Q: What does PBE+rVV10L give for La2ScV (Pmm2) (remark: doubtful: it includes the strain energy of another functional's geometry)?
A: The energy of formation is 0.5 eV per atom.

When unstrained H2O (ice, P63/mmc) is measured, the electronic permittivity is 1.72 (optical value).
Q: What does PBE+D3(BJ) give for ice VIII (H2O) (I41/amd) (-1% biaxial strain in the (001) plane)?
A: The lowest optical phonon at the zone centre (negative if imaginary) is 198.7 cm⁻¹ and the mean electronic relative permittivity is 2.465.

Q: What does PET-OMat-S (machine-learned potential) give for Sr2TiCrO6 (P4/mmm, #123)?
A: The lowest optical phonon at the zone centre (negative if imaginary) is 73.40 cm⁻¹.

Task: estimate the Stillinger-Weber (force field) result for Cd6SeSTe4 (P3, #143) (ε_[1-100] = -2.4%, uniaxial).
Answer: energy relative to the unstrained cell 3.492 meV/atom and uniaxial stress, positive in tension -1.464 GPa

Task: estimate the DFT (PBEsol) result for SnSi3Ge4 (P3m1, #156) (+0.5% (11-20) biaxial strain).
Answer: strain normal to the (11-20) plane -0.272 %

Task: estimate the DFT (r2SCAN) result for LiAu2 (P-3m1, #164).
Answer: energy of formation -0.3 eV per atom

Task: estimate the PET-MAD-S 1.6 (machine-learned potential) result for Si8CGe7 (C2, #5).
Answer: elastic Debye temperature 471.3 K

Experimentally, SrTiO3 (Pm-3m) has a formation enthalpy of -398.9 kcal/mol, or -3.46 eV/atom.
Q: What does DFT (LDA) give for tausonite (SrTiO3)?
A: The energy of formation is -3.6 eV per atom.

Experimentally, unstrained TiZn2 (P63/mmc) has a volume of 15.19 Å³/atom (diffraction).
Q: What does PET-OMat-S (machine-learned potential) give for TiZn2 (P63/mmc) (-1.5% uniaxial strain along [11-20])?
A: The volume is 15 Å³ per atom.

Q: What does DFT (PBE) give for ZrCu2Cd (Fm-3m, #225)?
A: The volume is 16 Å³ per atom.

As measured, GeO2 (P42/mnm) has a band gap of 4.68 eV (rutile).
Q: What does PBE0 give for rutile GeO2 (P42/mnm, #136) (relaxed from the rutile structure)?
A: The theoretical smallest direct gap is 3.525 eV.

In experiments on BP (F-43m), the volume is 11.68 Å³/atom (diffraction).
Q: What does PBE+D3(BJ) give for BP (P-6m2, #187) (P-6m2 starting geometry)?
A: The volume is 15 Å³ per atom.

Task: estimate the MS2 result for MnGa2SnO6 (P-6m2, #187).
Answer: density of states within about 0.2 eV of the Fermi level 0.170 states/eV per atom, spin polarisation near the Fermi level 14.59 % and largest spin moment on one atom 3.666 μB

Q: What does DFT (PBE) give for a sheet of MgSn5O6?
A: The theoretical smallest direct gap is 2.791 eV.

Q: What does hybrid DFT (HSE06) give for Ti2GeO6 (C2, #5)?
A: The theoretical smallest direct gap is 5.537 eV.

Q: What does DFT (PBEsol) give for MgBeO2 (P3m1)?
A: The elastic constant C33 is 300.0 GPa, the elastic constant C44 is 46.46 GPa, the Poisson's ratio (Hill average) is 0.341, the longitudinal speed of sound in a polycrystal is 8.799 km/s, the transverse speed of sound in a polycrystal is 4.317 km/s and the elastic Debye temperature is 683.4 K.